Simulation summary

At the DFT-r2SCAN level, Mg2NNa2O9P3 (P213) shows a V/N of 11.6 Å³/atom. When Mg2NNa2O9P3 (P213) is measured, the volume is 11.62 Å³/atom (300 K, diffraction).
At the DFT-r2SCAN level, Al4Au2Hf3 (C2/m) shows a V/N of 17.8 Å³/atom.
At the DFT-r2SCAN level, Ti2Pt9Cu (P4/mmm) shows a V/N of 14.8 Å³/atom.
According to DFT-r2SCAN, CaN2Pu (R-3m) has a V/N of 15.1 Å³/atom.
According to DFT-r2SCAN, IrMgTaZn (F-43m) has a V/N of 15.5 Å³/atom.
According to DFT-r2SCAN, half-Heusler MnPdSb (F-43m) has a V/N of 19.9 Å³/atom. Measurements on it find a volume of 20.16 Å³/atom (diffraction).
According to r2SCAN+rVV10, AgIn2NaS4 (I-4) has a V/N of 25.2 Å³/atom.
According to DFT-r2SCAN, AlNaO8Se2 (C2/m) has a V/N of 12.6 Å³/atom.
At the DFT-r2SCAN level, ScAgSn2 (P4/mmm) shows a V/N of 21.6 Å³/atom.
According to r2SCAN+rVV10, Li2Ca2BiSb (P-6m2) has a V/N of 25.1 Å³/atom.
According to DFT-r2SCAN, ErZn3 (Pnma) has a V/N of 17.5 Å³/atom.
According to DFT-r2SCAN, Ca5Ge2Pt (I4/mcm) has a V/N of 26.5 Å³/atom.